Simulation summary

At the WC level, BaSrTi2O6 (space group Fm-3m) shows a calculated min. direct gap of 1.823 eV. When BaSrTi2O6 (alloy, Pm-3m) is measured, the smallest direct gap is 3.96 eV (film, optical transmittance).

At the LDA level, a freestanding sheet of ordered In₀.₅Ga₀.₅S₀.₅Se₀.₅ (remark: without LO-TO splitting) shows a highest-frequency Γ mode without LO–TO splitting of 321 1/cm.

At the PBE level, TaNbS₅ (space group Pmm2, #25) shows a calculated VBM–CBM gap of 0.0 eV.

At the MACE-MPA-0 (machine-learned potential) level, Hf2NbTiO8 (space group P-42m) (-0.8% uniaxial strain along [001]) shows a strain energy per atom of 0.801 meV per atom and a uniaxial stress (tension positive) of -2.964 GPa.

According to MACE-MPA-0 (machine-learned potential), Mo₄AlS₈ (space group F4̄3m, #216) has a volume of 18 Å^3/atom. In experiments on it, the volume is 17.65 Å³/atom (diffraction).

At the LDA level, In₂AlP₃ (space group P3m1, #156) shows a calculated min. direct gap of 0.800 eV.

At the PBE level, Si₂CGe (space group P6₃mc, #186) shows a volume of 16 Å^3/atom.

At the PBE level, Zn2SSe (space group P3m1) (+1.5% uniaxial strain along [11-20]) (remark: without LO-TO splitting) shows a highest-frequency Γ mode without LO–TO splitting of 284 1/cm.

At the PBE level, CoNi₄Si₁₀ (space group I4/mmm, #139) (biaxially strained by +2% in the (001) plane) shows a strain perpendicular to the (001) plane of -2.714 %.

At the PBE level, nickel(II) telluride (NiTe) (space group P6₃/mmc, #194) (at the lattice parameters of CrTe) shows a density of electronic states g(E) within roughly 0.2 eV on either side of the Fermi level of 0.883 states/eV per atom and a highest spin moment of any atom of 0.000 μB.

According to PBEsol, a freestanding sheet of CuSnO₂ (+0.8% equibiaxial in-plane strain) has a density of electronic states g(E) within roughly 0.2 eV on either side of the Fermi level of 0.273 states/eV per atom, a strain energy per atom of 1.361 meV per atom and an average in-plane stress (tensile positive) of 0.909 N/m.

At the WC level, PbGeO₂ (space group P4/nmm, #129) shows an electron effective mass of 0.32 m_0.